We ran r2SCAN on Ti7Ir6Pt3N3 (Pm-3m) and found that its volume is 13.2 Å³ per atom. We ran r2SCANh on ZnBe<sub>2</sub>N<sub>2</sub> (R-3m, No. 166) and found that its volume is 8.8 Å³ per atom. When KBa<sub>3</sub>Sr<sub>4</sub>Ir<sub>4</sub>Ta<sub>4</sub>O<sub>24</sub> (P-43m, No. 215) is calculated with r2SCAN, the volume is 12.9 Å³ per atom. When SrThRh2 (Pmmn) is calculated with r2SCAN, the volume is 24.8 Å³ per atom. When PrFeGe<sub>2</sub>O<sub>7</sub> (P2<sub>1</sub>/c, No. 14) is calculated with r2SCAN+U, the volume is 12.8 Å³ per atom. We ran HSE06 on Ba<sub>4</sub>AgCu<sub>3</sub>S<sub>4</sub>F<sub>4</sub> (P-42m, No. 111) and found that its volume is 19.8 Å³ per atom. When Mg<sub>3</sub>SeS<sub>2</sub> (Immm, No. 71) is calculated with r2SCAN, the volume is 18.5 Å³ per atom. We ran r2SCAN on KAlSi (P4/nmm, No. 129) and found that its volume is 24.9 Å³ per atom. When Li2ZnSi2Te2Se4 (P1) is calculated with r2SCAN, the volume is 25.9 Å³ per atom. When NiCu2Sn3 (P63/mmc) is calculated with r2SCAN, the volume is 18.0 Å³ per atom. We ran HSE06 on B3Se2S (C2/m) and found that its volume is 18.3 Å³ per atom. When spinel ZnCr<sub>2</sub>S<sub>4</sub> (Fd-3m, No. 227) is calculated with r2SCAN, the volume is 17.9 Å³ per atom. Measurements on it find a volume of 17.72 Å³/atom (diffraction). We ran r2SCAN+U+rVV10 on PbFe7(SO4)8(OH)7·H2O (P1) and found that its volume is 10.6 Å³ per atom. We ran r2SCAN on BaNiO3 (R-3m, rhombohedral) and found that its volume is 12.9 Å³ per atom. In the lab, BaNiO3 (P63mc) shows a volume of 13.20 Å³/atom (diffraction). We ran r2SCAN+rVV10 on RbGaS<sub>2</sub> (C2/c, No. 15) and found that its volume is 25.9 Å³ per atom. In the lab, RbGaS2 (C2/c) shows a volume of 26.01 Å³/atom (293 K, diffraction). When Ta<sub>2</sub>MoO<sub>6</sub> (P-31m, No. 162) is calculated with r2SCAN+U+rVV10, the volume is 11.8 Å³ per atom. We ran r2SCAN on Ta<sub>4</sub>Ni<sub>3</sub>P<sub>4</sub> (Pm, No. 6) and found that its volume is 13.5 Å³ per atom. We ran r2SCAN on ScHfC (Pnma, No. 62) and found that its volume is 16.8 Å³ per atom. When Sc3VO (P4/mmm) is calculated with r2SCAN, the volume is 17.6 Å³ per atom. When KGaAl<sub>2</sub>Te<sub>4</sub> (C2/c, No. 15) is calculated with r2SCAN, the volume is 35.6 Å³ per atom. When BaZn<sub>3</sub>O<sub>4</sub> (I-42m, No. 121) is calculated with r2SCAN+rVV10, the volume is 13.6 Å³ per atom. We ran r2SCAN+rVV10 on KCu<sub>2</sub>NbSe<sub>4</sub> (Ama2, No. 40) and found that its volume is 25.3 Å³ per atom. As measured, KCu2NbSe4 (Ama2) has a volume of 25.42 Å³/atom (diffraction). We ran rev-vdW-DF2 on Cs<sub>3</sub>Li<sub>2</sub>MgPSeS (P2<sub>1</sub>/m, No. 11) and found that its volume is 27.6 Å³ per atom. When NdMgAl<sub>44</sub>Si<sub>14</sub> (P4/m, No. 83) is calculated with r2SCAN, the volume is 15.9 Å³ per atom. We ran r2SCAN on Cd<sub>2</sub>CoMnSi<sub>2</sub>O<sub>10</sub> (P-1, No. 2) and found that its volume is 10.7 Å³ per atom. When Cd<sub>3</sub>Zn<sub>7</sub>Al<sub>4</sub>Se<sub>15</sub> (P1, No. 1) is calculated with r2SCAN, the volume is 24.7 Å³ per atom. When Na<sub>2</sub>PdSe<sub>2</sub> (Cmc2<sub>1</sub>, No. 36) is calculated with r2SCAN+rVV10, the volume is 22.0 Å³ per atom. When LiLa7Ta7IO32 (P1) is calculated with r2SCANh, the volume is 13.5 Å³ per atom. We ran r2SCAN on Y<sub>7</sub>CdF<sub>23</sub> (Pm, No. 6) and found that its volume is 12.5 Å³ per atom. We ran r2SCAN on Ti2Os3As (P-3m1) and found that its volume is 14.4 Å³ per atom. We ran r2SCAN on BiBTeO<sub>5</sub> (P-1, No. 2) and found that its volume is 14.8 Å³ per atom. When LiLu<sub>2</sub>Te<sub>4</sub> (R-3m, No. 166) is calculated with r2SCAN+rVV10, the volume is 30.3 Å³ per atom.